First-principles data

DFT-PBE predicts that AsCoNiP [P-3m1, no. 164] (4 + 4 superlattice) has an enthalpy of formation of -0.3 eV atom⁻¹.
DFT-PBE gives bcc Fe [Im-3m, no. 229] a magnetic moment per atom of 2.2 Bohr magnetons per atom. Measurements on it find a saturation moment per atom of 2.21 μB (0 K).
DFT-PBE predicts that C2GeSn [P6_3mc, no. 186] has a hole eff. mass (directional harmonic avg.) of 0.303 m_0.
PET-MAD-S 1.6 (machine-learned potential) predicts that ZB AsGa has a G_Hill of 40.77 GPa, a modulus of elasticity (Hill average) of 100.5 GPa, an elastic constant C11 of 100.6 GPa, an elastic constant C12 of 43.87 GPa, an elastic constant C44 of 52.00 GPa and a Poisson's ratio νH in the Hill approximation of 0.233. Experiment gives it a shear modulus of 46.6 GPa, a Young's modulus of 117 GPa, a C11 of 117.6 GPa (single crystal), a C12 of 53.8 GPa (zinc blende, 300 K), a C44 of 59.4 GPa (at room temperature, on a single crystal) and a Poisson's ratio of 0.23.